compound, symmetry, case, method, remark, result, experimental value
Sc2InAlO6, P-6m2, on the lattice of Sc2GaAlO6, DFT (PBEsol), -, computed bandgap energy 2.94 eV, -
cesium sodium lanthanum chloride, P4/mmm, -, HSE06@PBE, -, computed minimum vertical band gap 5.361 eV, -
TiNb5N6, R32, -, PET-MAD-S 1.6 (machine-learned potential), -, c44 180.6 GPa; ν (Hill average) 0.184; longitudinal wave speed cL in a polycrystal 7.886 km s⁻¹; polycrystalline transverse sound velocity 4.905 km s⁻¹; Debye temperature from elastic constants 735.2 K, -
Ba2CuO2Cl, R-3m, -, DFT (PBEsol), without LO-TO splitting, top zone-centre optical mode 645 cm-1, -
AlB2-type magnesium diboride, P6/mmm, pressure: 6 GPa, DFT (PBE), -, ρλ figure of merit for basal-plane transport 8.304 10⁻¹⁶ Ω m²; ρλ along the c-axis 10.04 10⁻¹⁶ Ω m², -
Fe2PtNi5, P4/mmm, -, EAM (force field), -, G_VRH 63.68 GPa; Hill Young's modulus EH 170.3 GPa; c11 218.5 GPa; c12 158.3 GPa; c13 153.7 GPa; c33 203.0 GPa, -
Pd5IrGeSi2, Amm2, -, DFT (PBE), -, crystal density 10.55 g cm⁻³; mean nearest-neighbour distance 2.459 angstrom; lattice parameter along the a axis 3.713 angstrom; cell length b 11.10 angstrom; unit-cell parameter c 6.516 angstrom; average Ir-site bond length (12 nearest neighbors) 2.810 angstrom, -
YV4Al8, I4/mmm, -, DFT (PBE), -, E_f -0.26 eV atom⁻¹, -
GeSi3O8, P-4, +0.8% biaxial strain parallel to (001), DFT (PBE), -, CBM effective mass 1.04 m₀, -
ScIn2GaO6, R3, +1.5% biaxial strain in the (0001) plane, MACE-MPA-0 (machine-learned potential), -, "strain energy 5.305 meV atom⁻¹; average in-plane normal stress (+ tensile, − compressive) 4.692 GPa", -
ZrAgZnC2, I-4m2, -0.8% biaxial strain in the (001) plane, revPBE, -, "electronic density of states near the Fermi level (within about 0.2 eV) 0.439 states/eV per atom; strain energy 1.600 meV atom⁻¹; average in-plane normal stress (+ tensile, − compressive) -1.509 GPa", -
Cs3CuF5, P4/mbm, +1.5% uniaxial strain along [110], PBEsol+U, -, max. atomic spin moment ms 0.709 μ_B, -
RbAgCuBr4, P42/mmc, -, DFT (PBEsol), -, atomic volume 33.9 Å^3/atom, -
NaO3I, P213, -, SevenNet-l3i5 (machine-learned potential), -, atomic volume 16.4 Å^3/atom, NaO3I (Pna21): volume = 14.94 Å³/atom (diffraction)
Zn2AsI, R3m, at 2 GPa, DFT (PBE), -, computed minimum vertical band gap 0.343 eV, -
In4N3Cl3, Cm, -, DFT (PBE), -, atomic volume 22.3 Å^3/atom, -
K2TaAsO6, Fm-3m, -, DFT (r2SCAN), -, CBM effective mass 0.36 m₀, -
GePb5C5Sn, Cm, +1% biaxial strain parallel to (001), DFT (PBEsol), -, maximum first-shell bond length around germanium 2.630 angstrom; ε⊥ (normal to the (001) plane) -0.471 %, -
cuprite dicopper oxide, -, -, PBEsol+D3(BJ), -, computed bandgap energy 0.56 eV, band gap = 2.2 eV (0 K)
CdHgSe2, P3m1, -, PET-OMAD-S (machine-learned potential), -, lowest zone-center optical phonon frequency (negative if imaginary) 23.66 cm-1, -
Fe6PtAg, P4/mmm, -, vdW-DF-cx, -, magnetization M 2.01 Bohr magnetons per atom, -
MgCd3Se4, Amm2, -1.5% uniaxial strain parallel to [100], DFT (PBE), -, atomic volume 29.0 Å^3/atom, -
Sn5Si3, P-43m, -, MACE-MPA-0 (machine-learned potential), -, atomic volume 29.1 Å^3/atom, -
Ru5Si3, Pbam, +2.4% uniaxial strain parallel to [001], DFT (PBE), -, electronic density of states near the Fermi level (within about 0.4 eV) 0.709 states/eV per atom, -
InGaP2, P3m1, +1.6% uniaxial strain parallel to [0001], GFN1-xTB (tight binding), -, "strain energy 2.428 meV atom⁻¹; σ (uniaxial, tension positive) 2.007 GPa", -
HfWSi2, P4/mmm, -, PET-OMAD-S (machine-learned potential), -, lowest zone-center optical phonon frequency (negative if imaginary) 42.20 cm-1, -
ZrSnS4, -, "sheet, +1% biaxial strain in its plane", HSE06@PBE, -, ionisation energy 7.20 eV, -
Rb2SrPbBr6, P21/c, -, PET-OMat-S (machine-learned potential), -, G_VRH 6.28 GPa; Hill Young's modulus EH 16.65 GPa, -
CoAuNi2Si4, Pm, -3% biaxial strain parallel to (001), DFT (PBEsol), -, atomic volume 12.5 Å^3/atom, -
HfSn2S5Se, -, "sheet, +2.4% biaxial strain in its plane", PBE0@PBE, -, ionisation energy 7.22 eV, -
Hf4ZrN5, R-3m, -, PET-OMAD-S (machine-learned potential), -, E_f -1.95 eV atom⁻¹, -
tin(IV) selenide, Ibam, -, HSE06@PBE, "doubtful: the k-points may have missed a band edge, or a crossing of bands", computed minimum vertical band gap 2.364 eV, "SnSe2 (CdI2 type, P-3m1): smallest direct gap = 1.97 eV (single crystal, 77 K, allowed direct transitions, optical absorption edge)"